{"formula": "tetragonal Ti₆Ru₂CoNiCu₂", "sg": "I4mm", "xc": "WC", "remark": "doubtful: it includes the strain energy of another functional's geometry", "energy of mixing from Ti3RuCoCu and Ti3RuNiCu in the P4mm structure [meV/atom]": -0.971}
{"formula": "wurtzite indium monophosphide", "sg": "P6₃mc", "case": "-1.5% (101̄0) biaxial strain", "xc": "optB88-vdW", "volume [Å³ per atom]": 26, "experiment": "unstrained InP (F-43m): volume = 25.27 Å³/atom (diffraction)"}
{"formula": "rhombohedral Ta₂ZrWC₃", "sg": "R3m", "case": "at the lattice parameters of Ta₂NbWC₃", "xc": "SCAN", "density of states within about 0.2 eV of the Fermi level [states/eV per atom]": 0.387}
{"formula": "Cs2SnBr2Cl2I2", "sg": "Fmmm", "xc": "LDA", "formation energy [eV per atom]": -1.5}